First-principles data

## orthorhombic perovskite cesium lead trichloride
r2SCAN+rVV10 results
volume: 34.6 Å³ per atom
measured: CsPbCl3 (Pm-3m): volume 35.22 Å³/atom (diffraction)

## Cu2PO4 [I-42m]
r2SCAN meta-GGA results
volume: 11.7 Å³ per atom

## HfTiO4 [I41/a]
r2SCAN meta-GGA results
volume: 10.6 Å³ per atom

## H₄P₄Ru [C2/c]
r2SCAN meta-GGA results
volume: 12.5 Å³ per atom